DFT results

alpha-BiO₄Ta was studied in RPBE, where its ΔEf equals -2.07 eV per atom.

Within MS2, cubic Co₂FeGa [Fm3̄m] is found to have a ΔEf of -0.29 eV per atom. Measurements on it find a formation enthalpy of -103 kJ/mol (give or take 0.027, at 298 K, by direct synthesis calorimetry).

Within vdW-DF-cx, cubic Fe₂MnSi [Fm3̄m] is found to have a ΔEf of -0.38 eV per atom.

Within DFT-LDA, AgAuTe4 [P2/c] is found to have a ΔEf of -0.07 eV per atom.